K2NiF4-type calcium orthosilicate, under biaxial strain of +2% in the (100) plane / PBEsol / volume 11 Å³/atom; vs expt.: unstrained Ca2SiO4 (P21/c): volume 12.33 Å³/atom (diffraction)
NaNiO2 (P21/c), +4.5% shear strain between [100] and [010] / r²SCAN (remark: without LO-TO splitting) / top optical phonon 585 cm-1
ZnRu2V (P4/mmm), under 12 GPa pressure / vdW-DF3-opt2 / density of states within about 0.2 eV of the Fermi level 0.644 states/eV per atom / mean Fermi velocity 3.651 10⁵ m/s
Ga4NP2Sb (P-4m2) / HSE06 / bulk modulus 90 GPa
BaYCuSe3 (Cmcm) / LDA (remark: doubtful: it includes the strain energy of another functional's geometry) / energy of formation -1.6 eV/atom
Ni4Ag (Immm) / EAM (force field) / volume 13 Å³/atom
EuFCl (P4/nmm) / PBEsol / net moment 2.3 μB/atom
Cu4PdSb (F-43m), shear strain of +2.25% between the [001] and [110] directions / HSE06 / calculated band gap 0.0 eV